Simulation summary

rubidium silver gallium fluoride (RbAgGaF6) (#5), (100)-oriented surface, 11.5 Å film / DFT-PBEsol / VBM depth below vacuum: 7.18 eV
ilmenite-type calcium tin oxide(10-11), 9.1 Å film / DFT-HSE06 / VBM depth below vacuum: 6.03 eV [expt.: CaSnO3 (Pnma): ionisation energy 8.207 eV (film, 17 nm, in situ UPS)]
PtSnS2Te2(010) (#44), 7.8 Å film / DFT-PBEsol / VBM depth below vacuum: 5.12 eV
rubidium lithium fluoride (RbLi2F3) (#71), (100)-oriented surface, 7.7 Å film / r2SCAN+SOC / VBM depth below vacuum: 7.19 eV
ZnSnSeTe (#186), two-dimensional (2D) nanosheet, 1 layer / rVV10 (remark: doubtful) / VBM depth below vacuum: 6.17 eV
digallium pentatelluride (Ga2Te5) (#36), two-dimensional (2D) nanosheet, 1 layer / HSE06+D3 / VBM depth below vacuum: 5.30 eV
yttrium scandium gallium nitride (Y2Sc3GaN6) (#12), (100)-oriented surface, 13.7 Å film / DFT-PBEsol / VBM depth below vacuum: 3.03 eV
Ga2In3P4Sb(010) (#8), 6.2 Å film / DFT-HSE06 / VBM depth below vacuum: 5.55 eV
magnesium sesquicarbide (Mg2C3) (#12), (010)-oriented surface, 11.6 Å film / N12 / VBM depth below vacuum: 3.93 eV
rubidium magnesium chromium bromide (RbMgCrBr6) (#149), (11-20)-oriented surface, 10.0 Å film / DFT-r2SCAN / VBM depth below vacuum: 6.84 eV
Ba2Sn3O8 (C2/m), (110) surface, 5.7 Å film / DFT-PBEsol / VBM depth below vacuum: 4.92 eV
TlK2PO4(100) (#44), 8.5 Å film / DFT-r2SCAN / VBM depth below vacuum: 5.37 eV